Simulation summary

crystal & symmetry & theory & atomic volume [A^3/atom] & experiment \\
\hline
BaCu₂GeS₄ & P3₁21, No. 152 & r2SCAN+rVV10 & 21 & BaCu2GeS4 (P31): volume 21.65 Å³/atom (diffraction) \\
GeSiTe₃ & C2/m, No. 12 & r2SCAN+rVV10 & 31 & - \\